compound & space group & case & method & remark & calculated band gap [eV] & experiment \\
\hline
LaAu$_2$SbAs & P4/nmm, tetragonal & - & HSE06 & - & 0.00 & - \\
tetragonal strontium molybdate & - & at 12 GPa & r²SCAN & - & 4.09 & - \\
Gd$_4$SnPTe$_2$ & P2/m, monoclinic & - & AM05+U & - & 0.00 & - \\
InAl$_4$As$_4$Sb & I$\bar{4}$m2, tetragonal & using the GaAl$_4$As$_4$Sb cell parameters & BLYP & - & 1.24 & - \\
Ti$_6$N$_6$TeS$_2$ & P$\bar{3}$1m, trigonal & using the Zr$_6$N$_6$TeS$_2$ cell parameters & HSE06 & - & 0.00 & - \\
Sc$_6$MgZnO$_2$ & Fm$\bar{3}$m, cubic & (110) plane strained biaxially by +0.8% & HSE06 & - & 0.00 & - \\
TaNbWMo & P4$_2$22, tetragonal & - & r2SCAN+SOC & - & 0.00 & - \\
Li2InNiF8 & Cmmm & at 9 GPa & HSE12 & - & 4.11 & - \\
C$_2$N$_2$Se$_4$ & P2$_1$/c, monoclinic & - & N12 & - & 1.75 & - \\
K2CdSnBr6 & R3 & - & AM05 & - & 1.71 & - \\
cerium sesquioxide & P$\bar{3}$m1, trigonal & -4.5% (11$\bar{2}$0) biaxial strain, out-of-plane dimension fixed & r²SCAN & - & 0.00 & Ce2O3 (P-3m1): optical gap 2.4 eV (at an unstated temperature, on a single crystal) \\
C2N2S3 & Pnma & on the lattice of C2N2Se3 & HSE06+D3(BJ) & - & 3.87 & - \\
ScCsSe$_2$O$_8$ & P$\bar{3}$m1, trigonal & - & vdW-DF-cx & - & 3.55 & - \\
CuAu5In2 & Pmm2 & -1% biaxial strain in the (010) plane & WC & - & 0.00 & - \\
Ba$_4$Ni & Fdd2, orthorhombic & (001) plane strained biaxially by -1% & WC & - & 0.00 & - \\
Y2Pd3ZnSi4 & P-4m2 & - & r²SCAN & - & 0.00 & - \\
BaSrRu$_2$O$_6$ & Imm2, orthorhombic & +1.5% strain along the [001] axis, no transverse cell relaxation & HSE06 & - & 0.00 & - \\
Y$_6$Sc$_2$CN & P4/mmm, tetragonal & - & LAK & - & 0.00 & - \\
Pd$_3$ZnO$_6$ & Cmmm, orthorhombic & -1% uniaxial strain parallel to [010] & r²SCAN & - & 0.30 & - \\
Pb3CdTe4 & R-3m & +1.2% biaxial strain in the (0001) plane & HSE12+SOC & - & 0.58 & - \\
TaPt3 & Pm-3m & -2% biaxial strain in the (110) plane & HSE06 & - & 0.00 & - \\
yttrium monocarbide & P$\bar{6}$m2, hexagonal & - & SOGGA11 & - & 0.00 & - \\
Fe4AlSi3 & P4/mmm & -1.6% biaxial strain in the (100) plane & PBEsol+DMFT & - & 0.00 & - \\
NbCoAl & P$\bar{6}$2m, hexagonal & - & r²SCAN & - & 0.00 & - \\
Cd$_3$SnSeTe$_3$ & R3m, rhombohedral & using the Mg$_3$SnSeTe$_3$ cell parameters & HSE06 & - & 0.00 & - \\
Ba$_3$RhC$_3$N$_3$ & P6$_3$/m, hexagonal & +1.6% strain along the [11$\bar{2}$0] axis, no transverse cell relaxation & HSE06 & - & 0.98 & - \\
Cs3SeO4F & I4/mcm & - & HSE06 & - & 6.17 & - \\
Ca3Ga2O6 & I4/mmm & -1% uniaxial strain along [100] & SCAN & - & 2.14 & - \\
MnNi$_2$Ga & P4/mmm, tetragonal & - & HSE06 & - & 0.00 & MnNi2Ga (phase not stated): band gap 0 eV (metallic, no gap) \\
CrGeO$_3$ & Pmma, orthorhombic & (100)-layered antiferromagnetic order & MS-PBEl & - & 0.00 & - \\
U$_4$Te$_3$O$_4$ & I4/mmm, tetragonal & +4.5% strain along the [001] axis, no transverse cell relaxation & optPBE-vdW & doubtful & 0.00 & - \\
AuInSTe & R3m & - & HSE06 & - & 0.00 & - \\